We ran a search for hops corrected in HSE06 (with a learned potential, which alone relaxed some or all structures) on magnesium selenide (Cmc2_1) (ion: Mg, by: vacancy, directions: 1) and found that its Mg vacancy migration barrier along the lowest-energy path (HSE06) is 0.37 eV.
We ran r2SCAN on zinc metaborate (R-3) and found that its hole self-trapping energy is 0.87 eV and its position of the hole polaron level relative to the valence band edge is 2.31 eV.
When LiMg2InTe4 (I-42m) is calculated with an optimally tuned hybrid (PBE-based), the optimally tuned short-range exact-exchange fraction is 39.5 % and the spread of the Wannier function used for tuning is 2.96 Å².
We ran r2SCAN+U on AlBe4CuO6(11-20) (R-3m) and found that its surface energy σ is 1.52 J m⁻².
When CsF5MgSr (P4/nmm) is calculated with r2SCAN+rVV10, the total magnetic moment per atom is 0.00 μ_B/atom.
When CoSb2Sc6 (P-62m) is calculated with r2SCAN, the computed VBM–CBM gap is 0.00 eV.
We ran r2SCAN on MgNSi (P-3m1) and found that its total magnetic moment per atom is 0.00 μ_B/atom.
When Ba5Ru2O10 (P63/mmc) is calculated with r2SCAN, the equilibrium crystal shape (ECS) elongation is 1.15, the particle flatness (Wulff model) is 1, the area fraction of the dominant facet family in the Wulff shape is 74 %, the surface energy weighted by Wulff facet area fractions is 0.68 J m⁻², the formation energy E_f of 5 nm NPs is -2.257 eV atom⁻¹ and the sphericity of the Wulff shape is 0.91.
When PbTeO4 (C2/c) is calculated with r2SCAN+rVV10, the bulk modulus B is 104 GPa.
We ran HSE06 on Mo2O9Rb6 (Fm-3m) and found that its computed minimum direct energy gap is 2.97 eV.
We ran r2SCAN on Ba4Hf2O11Sc2 (Ima2) and found that its total magnetic moment per atom is 0.00 μ_B/atom.
When gamma-lithium thiophosphate is calculated with HSE06, the heat of formation is -1.04 eV atom⁻¹.
We ran r2SCAN on double perovskite La2NiO6Ti and found that its maximum magnetic moment on an individual atom is 1.63 Bohr magnetons, its μ_0M_s is 0.00 T and its energy advantage of parallel spin alignment over the best alternative arrangement is -11 meV per magnetic atom. Measurements on it find an ordered moment of 2.05 μB (for Ni, 1.5 K, neutron powder diffraction).
We ran HSE06 on CsAgHfTe3 (Cmcm) and found that its computed VBM–CBM gap is 0.42 eV.
When LuPtSn (F-43m) is calculated with r2SCAN, the G-modulus is 40 GPa and the E is 106 GPa.
When Cu2KLaS6Sb2 (Pmn2_1) is calculated with r2SCAN, the mean atomic volume is 23.9 Å³/atom.
When CoPO4 (Cmcm) is calculated with r2SCAN, the G-modulus is 71 GPa and the E is 172 GPa.
When AsNi3Sb (Amm2) is calculated with r2SCAN, the total magnetic moment per atom is 0.00 μ_B/atom.
When Li2MgBr4 (Fmmm) is calculated with G₀W₀@r2SCAN, the computed direct–fundamental quasiparticle gap difference (G₀W₀, electron–hole interaction neglected) is 0.09 eV.
We ran r2SCAN on As2BeSi3 (Cmc2_1) and found that its mean atomic volume is 19.4 Å³/atom.
When Hf5N12Ta3(40-41) (R-3) is calculated with r2SCAN, the ionization energy is 5.56 eV.
We ran r2SCAN on CuLa2NbO6(010) (P2_1/c) and found that its surface energy σ is 0.73 J m⁻².
When CdPb2S3 (Pnma) is calculated with r2SCAN+rVV10, the static relative permittivity ε_r screening a point charge is 30.5.
When Cu at an interstitial site in AlCa2O6Ta (R3) is calculated with r2SCAN, against HSE06's band edges, the position of the defect's donor level below E_CBM is 1.15 eV, the distance of the deepest charge transition level from the closer band edge is 2.59 eV and the acceptor ionisation energy (E_A − E_V) is 4.96 eV.
We ran r2SCAN+rVV10 on As3O6Sb (P2_12_12_1) and found that its crystal density is 4.74 g cm⁻³, its decomposition energy (negative if stable) is 42 meV/atom and its cohesive energy E_c is 4.21 eV atom⁻¹.
We ran r2SCAN on SbSc2SrW4 (Cmcm) and found that its surface energy weighted by Wulff facet area fractions is 0.81 J m⁻², its area fraction of the dominant facet family in the Wulff shape is 68 %, its particle flatness (Wulff model) is 4.34, its equilibrium crystal shape (ECS) elongation is 1.01, its sphericity of the Wulff shape is 0.66 and its formation energy E_f of 5 nm NPs is -0.097 eV atom⁻¹.
We ran r2SCAN on Nb3O6Y (R-3) and found that its heat of formation is -2.86 eV atom⁻¹.
When ClH2In2NO2 (P2_1) is calculated with HSE06+D3, the computed minimum direct energy gap is 2.77 eV, the bandgap calculated with spin–orbit coupling (SOC) is 2.76 eV, the crystal density is 5.18 g cm⁻³ and the decomposition energy (negative if stable) is 165 meV/atom.
We ran r2SCAN+rVV10 on thallium arsenic selenide(21-31) (R3m) and found that its surface energy σ is 0.37 J m⁻².
When N3O2P2Sc(111) (P2_1/c) is calculated with r2SCAN, the surface energy σ is 1.54 J m⁻².
We ran r2SCAN+rVV10 on Se2Tl (I-42d) and found that its total magnetic moment per atom is 0.00 μ_B/atom.
When Hf2O6Ti (C2/m) is calculated with r2SCAN, the heat of formation is -3.60 eV atom⁻¹.